RbO3 (rubidium ozonide) (space group I4/mcm, #140) was studied in PBE, where its density equals 2.772 g/cm³, its mean distance to the nearest neighbour equals 1.792 Å, its lattice constant a equals 9.145 Å, its lattice constant c equals 7.648 Å and its mean distance from the Rb site to its 8 nearest neighbours equals 3.052 Å.

Within MACE-MPA-0 (machine-learned potential), HgZnSSe (space group P3m1, #156) (remark: without LO-TO splitting) is found to have a highest zone-center phonon of 248 cm⁻¹.

C15 CaPd2 (space group Fd-3m, #227) was studied in PBEsol, where its lowest optical phonon at the zone centre (negative if imaginary) equals 72.54 cm⁻¹.

Cd2MnTe3 (space group Cm, #8) (+1% uniaxial strain along [010]) was studied in PBEsol, where its largest spin moment on one atom equals 4.019 μB, its energy relative to the unstrained cell equals 0.361 meV/atom and its uniaxial stress, positive in tension equals 0.394 GPa.

HfZr4C2N3 (space group R3m) (at 8 GPa) was studied in PBEsol (remark: doubtful), where its density of states within about 0.2 eV of the Fermi level equals 0.235 states/eV per atom.

Within GLLB-SC, ZrSiC2 (space group P63mc, #186) is found to have an electron effective mass of 0.53 electron masses.

Within r2SCAN, SrPd2AsBi (space group I4mm, #107) (on the lattice of SrPd2AsSb) is found to have a calculated band gap of 0.00 eV.

Zr10AlIn6Sn (space group P-31m, #162) (on the lattice of Zr10AlPb6Sn) was studied in PBEsol, where its density of states within about 0.4 eV of the Fermi level equals 0.987 states/eV per atom.

Within PBE, an ultrathin sheet of AsI3 (arsenic triiodide) is found to have an ionization energy of 6.29 eV.

Within SCAN, Pb4SSe3 (space group I4/mmm, #139) is found to have a hole mass (harmonic mean over directions) of 0.106 m_e.

Within PBE, Ni3In2 (space group R-3m, #166) is found to have a volume of 15.6 Å³ per atom.

CsLiH4SO5 (space group Cm, #8) was studied in PBE, where its lattice constant a equals 12.14 Å, its lattice constant b equals 5.749 Å, its lattice constant c equals 4.792 Å, its density equals 2.670 g/cm³, its mean distance to the nearest neighbour equals 1.438 Å and its β of the conventional cell equals 107.9 °. Experiment gives it a = 11.927, b = 5.67, c = 4.828 Å (diffraction structure determination, on the paper's own axes).